DFT results

According to DFT (r2SCAN), As10Ba5Co2Fe8 (space group I4/m) has a theoretical density of 6.24 g/cc, a decomposition energy (negative if stable) of 17 meV per atom, a cohesion energy of 4.10 eV atom⁻¹ and a total density of states (TDOS) at E_F of 0.12 per eV per atom.

According to r²SCAN+U, CuVF4 (space group Cmmm) (remark: the magnetic order is undecided) has a maximum local magnetic moment of 1.88 Bohr magnetons, an absolute DOS spin polarization at E_F of 100 % and a lowest energy among non-FM spin configurations, referenced to FM of -28 meV per magnetic atom.

According to DFT (r2SCAN), Ga2Hf2N (space group P63/mmc) has a theoretical density of 10.24 g/cc, a decomposition energy (negative if stable) of 345 meV per atom, a cohesion energy of 5.36 eV atom⁻¹ and a total density of states (TDOS) at E_F of 0.40 per eV per atom.

At the r²SCAN+U+rVV10 level, Mn2MoO6Zn (space group R3) shows a bulk modulus B of 94 GPa.

According to r²SCAN+rVV10, AgGa4P3Se2 (space group P2) has a theoretical density of 4.88 g/cc, a decomposition energy (negative if stable) of 19 meV per atom and a cohesion energy of 3.63 eV atom⁻¹.

At the DFT (r2SCAN) level, CoMgMo (space group P4mm) shows a theoretical density of 6.13 g/cc, a decomposition energy (negative if stable) of 82 meV per atom, a cohesion energy of 3.94 eV atom⁻¹ and a total density of states (TDOS) at E_F of 0.53 per eV per atom.

According to r²SCAN+U+rVV10, NiIrCl5 (space group C2/m) has a formation enthalpy of -0.84 eV atom⁻¹.

At the DFT (r2SCAN) level, a Li5N2Ni(10-10) slab (space group P6/mmm) shows a vacuum work function of 1.77 eV.

At the revTPSS level, MnNb2W (space group Fm-3m) shows a theoretical E_g of 0.00 eV.

At the r²SCAN+rVV10 level, O8Sn2W3 (space group R3m) (no spin) shows a volume per atom of 14.9 A^3/atom.

According to DFT (r2SCAN), Ba2FeN2 (space group C2/m) has a theoretical density of 5.63 g/cc and a cohesion energy of 4.31 eV atom⁻¹.

In experiments on Fe2O3 (R-3c), the density is 5.24 g/cm³ (hexagonal). At the r²SCAN+U level, hematite (Fe2O3) shows a theoretical density of 5.23 g/cc and a decomposition energy (negative if stable) of -77 meV per atom.

At the DFT (r2SCAN) level, SiZr6 (space group Fmmm) shows a volume per atom of 21.8 A^3/atom.

When MnZn3 (Pm-3m) is measured, the volume is 14.38 Å³/atom (diffraction). At the DFT (r2SCAN) level, MnZn3 (space group P63/mmc) shows a volume per atom of 14.0 A^3/atom.

According to DFT (r2SCAN), BiIn2V9 (space group P-3c1) has a theoretical density of 7.61 g/cc, a decomposition energy (negative if stable) of 63 meV per atom, a cohesion energy of 4.07 eV atom⁻¹ and a total density of states (TDOS) at E_F of 0.59 per eV per atom.

According to r²SCAN+rVV10, Bi4GaYZn3 (space group P1) has a volume per atom of 25.6 A^3/atom.

According to hybrid DFT (HSE06), O4V3Zn (space group Pm-3m) has a theoretical smallest direct gap of 1.26 eV, a theoretical density of 5.90 g/cc and a decomposition energy (negative if stable) of 157 meV per atom.

At the DFT (r2SCAN) level, InOTa (space group R-3m) shows a formation enthalpy of -1.32 eV atom⁻¹.

According to r²SCAN+U, a Cr2F9O3ScW2(10-11) slab (space group R32) (remark: may be polar) has a surface energy of 0.92 J/m².

At the r²SCAN, quasi-harmonic to first order level, Co2MnO5(OH) (space group Pmn21) shows a direction-averaged linear expansion coefficient α_L(300 K) computed with the r2SCAN functional of 6.7 ppm/°C, a r2SCAN average linear TEC in the range 300–1000 K of 8.9 ppm/°C, a Grüneisen γ (300 K, r²SCAN) of 1.35 and a r2SCAN thermal pressure coefficient at 300 K of 4.32 MPa/K.

According to DFT (r2SCAN), IrLa2MnN4 (space group P4/mmm) has a theoretical density of 8.18 g/cc, a decomposition energy (negative if stable) of 107 meV per atom, a cohesion energy of 5.58 eV atom⁻¹ and a total density of states (TDOS) at E_F of 0.28 per eV per atom.

According to DFT (r2SCAN), BaRh2S6Si (space group P21/c) has a magnetic moment of 0.00 μB/atom.

At the AFQMC on cohesion (with the RPA's size correction) level, AuRhS2 (space group R-3m) shows a cohesive energy from auxiliary-field quantum Monte Carlo of 4.31 eV atom⁻¹ and a fraction of the cohesive energy due to electron correlation of 63 %.

At the PBEsol+DMFT at 600 K with a fixed double counting level, BeFe3RuSiV2 (space group Pmm2) (double counting: fixed, bands: pbesol, kelvin: 600) shows a magnetic-ion share of the DMFT DOS at the gap edge where that share is smaller (0 if gapless or if a wide band sets the gap) of 0.00 %.